Computed values

When Fe (Im-3m) is measured, the bulk modulus is 168 GPa. With DFT (LDA), we obtain for cubic Fe [#225] (remark: doubtful) a bulk modulus of 344 GPa.